Simulation summary

Crystal, Space group, Method, Remark, ω_max(Γ) [cm⁻¹], experiment
C, Fd-3m, optB88-vdW, without LO-TO splitting, 1288, "highest zone-centre phonon 1332 cm⁻¹ (diamond, single crystal, T2g, Raman)"
alpha-gallium nitride, -, r2SCAN-L, without LO-TO splitting, 672, "highest zone-centre phonon 692 cm⁻¹ (300 K, inelastic x-ray scattering)"
calcium tungstate, "I41/a, No. 88", "PET-OMAD, harmonic, on a structure that the potential relaxed and DFT didn't", without LO-TO splitting, 898, "highest zone-centre phonon 912 cm⁻¹ (scheelite, quoted from earlier observation)"
eskolaite (chromia), -, PBE+U, without LO-TO splitting, 637, -
zinc-blende indium phosphide, "F-43m, No. 216", vdW-DF-cx, without LO-TO splitting, 295, "highest zone-centre phonon 305 cm⁻¹ (zinc blende, single crystal, 300 K, Raman scattering)"
cubic aluminum antimonide, -, r2SCAN+D4, without LO-TO splitting, 318, highest zone-centre phonon 319 cm⁻¹ (infrared reststrahlen reflectivity)
B1 potassium bromide, -, vdW-DF-cx, without LO-TO splitting, 113, "KBr (Fm-3m): highest zone-centre phonon 115 cm⁻¹ (film, far-infrared transmission)"
calcite-type iron borate, "R-3c, No. 167", LAK, without LO-TO splitting, 1193, -
c-silicon, -, BEEF-vdW, without LO-TO splitting, 510, highest zone-centre phonon 520 cm⁻¹ (Raman scattering)
spinel CdCr2O4, Fd-3m, LDA, without LO-TO splitting, 682, "highest zone-centre phonon 647 cm⁻¹ (cubic spinel, single crystal, 290 K, Raman scattering)"
rock-salt strontium selenide, "Fm-3m, No. 225", BEEF-vdW, without LO-TO splitting, 124, zone-centre TO phonon 141 cm⁻¹
pyrochlore yttrium dititanate, -, BEEF-vdW, without LO-TO splitting, 746, -
zircon-type thulium phosphate, -, BEEF-vdW, without LO-TO splitting, 1018, "highest zone-centre phonon 1065 cm⁻¹ (single crystal, 295 K, polarised Raman scattering)"
RuO2, P42/mnm, MS2, without LO-TO splitting, 713, "highest zone-centre phonon 716 cm⁻¹ (rutile, single crystal, B2g, highest of Raman-active modes only, Raman scattering)"
rock-salt sodium chloride, "Fm-3m, No. 225", PBE0, without LO-TO splitting, 158, "NaCl (Fm-3m): highest zone-centre phonon 164 cm⁻¹ (film, far-infrared transmission)"
rock-salt lead selenide, -, r2SCAN, without LO-TO splitting, 29, zone-centre TO phonon 44 cm⁻¹ (300 K)
CsCl-type TlI, Pm-3m, r2SCAN-L, without LO-TO splitting, 26, "zone-centre TO phonon 53 cm⁻¹ (CsCl type, infrared absorption)"
zinc-blende CdTe, F-43m, PBE+D3, without LO-TO splitting, 141, highest zone-centre phonon 141 cm⁻¹ (Raman scattering)
zero-dimensional perovskite Cs4PbBr6, R-3c, HSE06+D3, without LO-TO splitting, 128, "Cs4PbBr6 (R-3c): highest zone-centre phonon 126 cm⁻¹ (film, Raman spectroscopy)"
YAG (YAG), -, r2SCAN, without LO-TO splitting, 867, "highest zone-centre phonon 857 cm⁻¹ (garnet, powder, 300 K, Raman spectroscopy)"
rock-salt rubidium fluoride, -, r2SCANh, without LO-TO splitting, 159, highest zone-centre phonon 156 cm⁻¹ (far-infrared reflection)
Ti2LiO4 spinel, -, RPBE, without LO-TO splitting, 606, "Ti2LiO4 (Fd-3m): highest zone-centre phonon 625 cm⁻¹ (at 294 K, by Raman scattering, on a single-crystalline film)"
B20 iron monosilicide, -, AM05, without LO-TO splitting, 484, "highest zone-centre phonon 466 cm⁻¹ (cubic, single crystal, 20 K, infrared reflectivity with Kramers-Kronig analysis)"
rock-salt NbC, Fm-3m, vdW-DF3-opt2, without LO-TO splitting, 532, "zone-centre TO phonon 17 THz (zone-centre optical mode, TO and LO not distinguished)"